Crystal; Symmetry; System; Method; Remark; Result; experiment
ordered Sn0.5Si0.5O2; Cmmm, No. 65; neutral oxygen vacancy defect (3-fold site), 24-atom host supercell; HSE06@PBE; -; "calculated widest gap near the Fermi level 3.195 eV; calculated gap between filled and empty levels 3.195 eV"; -
WSTe; -; sheet; DFT-PBEsol; -; "calculated widest gap near the Fermi level 1.196 eV; calculated gap between filled and empty levels 1.196 eV"; -
AlInGa2S6; R3, No. 146; -; DFT-r2SCAN; doubtful; "calculated widest gap near the Fermi level 1.776 eV; calculated gap between filled and empty levels 1.776 eV"; -
ordered CdSe0.8Te0.2; Cm, No. 8; -; DFT-HSE06; -; "calculated widest gap near the Fermi level 0.819 eV; calculated gap between filled and empty levels 0.819 eV"; CdSe0.8Te0.2 (alloy, P63mc): band gap 1.56 eV (film, optical absorption)
ordered Ga0.5Al0.5N; P3m1, No. 156; silicon incorporated on the aluminum sublattice (site 3 of 3), dopant: Si, 16.7%; r2SCAN+D3(BJ); doubtful; calculated widest gap near the Fermi level 1.930 eV; -
SnSSe; P3m1; -; vdW-DF-cx; -; "calculated widest gap near the Fermi level 0.521 eV; calculated gap between filled and empty levels 0.521 eV"; SnSSe (alloy, P-3m1): band gap 1.59 eV (nanostructure, diffuse reflectance)
BiSb5Te9; P1, No. 1; -; DFT-HSE06; -; "calculated widest gap near the Fermi level 0.565 eV; calculated gap between filled and empty levels 0.565 eV"; -
GeBi2Te4; R3m, No. 160; iodine incorporated on the tellurium sublattice (next to 3 Bi), 1/16 substitution; DFT (LDA); -; "calculated widest gap near the Fermi level 0.216 eV; calculated gap between filled and empty levels 0.000 eV"; undoped GeBi2Te4 (alloy, R-3m): band gap 0.18 eV (10 K, photon-energy-dependent ARPES)
t-HfO2; -; lanthanum incorporated on the hafnium sublattice, +0.75% (001) epitaxial strain, dopant fraction 1/8; DFT-HSE06; -; "calculated widest gap near the Fermi level 5.793 eV; calculated gap between filled and empty levels 0.000 eV; net spin moment of the cell 1 μB; largest spin moment on one atom 0.137 μB"; undoped HfO2 (phase not stated): band gap 5.8 eV (approximate value)
InPS4; I-4; Cd substituting for In, 1 in 5; LAK; doubtful: the moment doesn't fit the electron count, so bands are partly filled on this k-mesh; "calculated widest gap near the Fermi level 3.052 eV; calculated gap between filled and empty levels 0.000 eV"; undoped InPS4 (I-4): band gap 3.44 eV
ordered Mg0.5Zn0.5F2; P-421m, No. 113; antimony incorporated on the zinc sublattice, 1/4 substitution; MS2; -; "calculated widest gap near the Fermi level 3.073 eV; calculated gap between filled and empty levels 0.662 eV"; -
InAlO3; C2/m; -; PBE0@PBE; -; "calculated widest gap near the Fermi level 5.003 eV; calculated gap between filled and empty levels 5.003 eV"; -
cubic diamond (C); -; silicon at a substitutional site, 1/32 substitution; PBE0@PBE; -; "calculated widest gap near the Fermi level 5.517 eV; calculated gap between filled and empty levels 5.517 eV"; undoped C (diamond, Fd-3m): band gap 5.5 eV
GeSiO4; C2; -; PBE0@PBE; -; "calculated widest gap near the Fermi level 6.790 eV; calculated gap between filled and empty levels 6.790 eV"; -
NaLiNb2Br12; Pc, No. 7; sulfur incorporated on the bromine sublattice (site 4 of 12), 1/24 substitution; HSEsol; -; "calculated widest gap near the Fermi level 1.131 eV; calculated gap between filled and empty levels 1.104 eV; net spin moment of the cell 1 μB; largest spin moment on one atom 0.367 μB"; -
Tl3NbS2Se2; Fmm2, No. 42; neutral sulfur on the thallium site (6-fold site), 32-atom host supercell; DFT-PBE; -; "calculated widest gap near the Fermi level 1.648 eV; calculated gap between filled and empty levels 0.043 eV"; -